First-principles data

compound, space group, case, theory, volume [Å³/atom], experimental value
Gd₂B₃C₂, Cmmm, +0.75% uniaxial strain parallel to [001], CHGNet 0.3.0 (machine-learned potential), 12.4, -
Y₂Ir₄InGe₃, P4̄m2, -, HSEsol, 17.9, -
Ba₂Sr₄N₃H₃, C2/m, -, HSE03, 20.7, -
W₂MoCo₂Si₄, P3m1, -, HSE03+SOC, 14.6, -
brucite-type H₂FeO₂, -, -, r2SCAN+rVV10, 8.0, H2FeO2 (Cmcm): volume 7.45 Å³/atom (diffraction)
In2B2Al3As7, R3m, -1% biaxial strain in the (0001) plane, r2SCAN meta-GGA, 21.5, -
RuCo3Ag, R3m, at 2 GPa, r2SCAN meta-GGA, 12.8, -
Ag₄Co₃IrTe₈, R3̄m, -, r2SCAN meta-GGA, 25.7, -
D019 Ti3In, P63/mmc, -1% biaxial strain in the (0001) plane, SOGGA11, 18.8, -
ZrNi₈, I4/mmm, spin-unpolarized, r2SCAN meta-GGA, 11.5, -
CrSn₃, I4/mmm, -, HISS, 24.2, -
Sc₃Ga₂N₅, I4̄m2, -, r2SCAN meta-GGA, 13.3, -
In₃GaSb₄, P4̄m2, -, PET-OMat-S (machine-learned potential), 34.9, -
Ti₂CuAl₂, R3m, -1% uniaxial strain parallel to [0001], DFT (PBEsol), 15.4, -
HfPdNiAl, F4̄3m, -, MS-PBEl, 15.0, -
Rh₅Al₃, Cmmm, -, CHGNet 0.3.0 (machine-learned potential), 13.9, -
Hg3BiI3, Pm, -, PET-OMAD-S (machine-learned potential), 38.7, -
Mo₂RhAl, P4/mmm, -, r2SCAN meta-GGA, 14.8, -
W3Pt, Pm-3n, +2% biaxial strain in the (001) plane, DFT (PBEsol), 16.0, -
Sr₄AuCd₃, Pmm2, -, HSE12, 34.9, -
3R-gallium(II) selenide, -, under 3 GPa pressure, HSE06+D3, 22.8, GaSe (P63/mmc) at ambient pressure: volume 24.24 Å³/atom (diffraction)
SrCaSnGeSe4, P1, -, HSE06 hybrid DFT, 28.2, -
Ge₄SeTe₃, Cm, -1.2% equibiaxial strain in (001), r2SCAN meta-GGA, 26.5, -
SnGe, Pmma, -, PET-MAD-S 1.6 (machine-learned potential), 29.1, -
Ga₃TiSn₂N₂, P3m1, -, DFT (PBEsol), 19.2, -
LiRu₃C, Pm3̄m, -, MS-PBEl, 12.6, -
Cd6BeTe7, R3m, -, DFT (PBEsol), 32.6, -
MnFeCoNi, I4̄m2, under 6 GPa pressure, MEAM (force field), 11.2, -
gallium(II) bromide (GaBr₂), Cm, -, DFT-LDA, 29.5, -
InGa₅AsSb₅, P3m1, -, r2SCAN-L, 28.9, -
WIrO₄, Cmmm, -1% equibiaxial strain in (100), DFT (PBEsol), 10.8, -
Ba₃SrSi₂O₈, Amm2, -, MACE-MPA-0 (machine-learned potential), 13.9, -